{"formula": "SnPbSe2", "sg": "P4/mmm, tetragonal", "xc": "SCAN", "volume [Å^3/atom]": 28.2}
{"formula": "Sn8AuCuNi2", "sg": "I4/mmm, tetragonal", "xc": "PET-OMat-S (machine-learned potential)", "volume [Å^3/atom]": 22.7}
{"formula": "BaTl2S4", "sg": "Cccm", "xc": "r2SCAN", "volume [Å^3/atom]": 29.3}
{"formula": "SnHgK2Se4", "sg": "I-42m, tetragonal", "case": "-3% (001) biaxial strain", "xc": "PBEsol", "volume [Å^3/atom]": 26.5, "measured": "unstrained SnHgK2Se4 (I-42m): volume 28.27 Å³/atom (diffraction)"}
{"formula": "Mn2SrSb2", "sg": "P-3m1, trigonal", "case": "+2% (0001) biaxial strain", "xc": "PBEsol", "remark": "not the ground state", "volume [Å^3/atom]": 25.5}
{"formula": "AgCsF5", "sg": "C2/m, monoclinic", "xc": "r2SCAN+D3(BJ)", "volume [Å^3/atom]": 17.5}
{"formula": "AlB2P3", "sg": "P3m1", "xc": "LDA", "volume [Å^3/atom]": 13.9}
{"formula": "AlN", "sg": "P42/mnm, tetragonal", "xc": "HSE06", "volume [Å^3/atom]": 10.8, "measured": "AlN (P63mc): volume 10.43 Å³/atom (diffraction)"}
{"formula": "ZrNbSb", "sg": "I4/mmm", "case": "-2% biaxial strain in the (100) plane", "xc": "HSE06", "volume [Å^3/atom]": 20.7}
{"formula": "TlMoOCl4", "sg": "C2, monoclinic", "case": "-0.75% (100) biaxial strain", "xc": "vdW-DF-C09", "volume [Å^3/atom]": 21.7}
{"formula": "Ta2TiZrSi2", "sg": "P4mm, tetragonal", "xc": "PBEsol", "volume [Å^3/atom]": 17.0}
{"formula": "Al2ZnW", "sg": "I-4m2, tetragonal", "xc": "r2SCAN", "volume [Å^3/atom]": 14.5}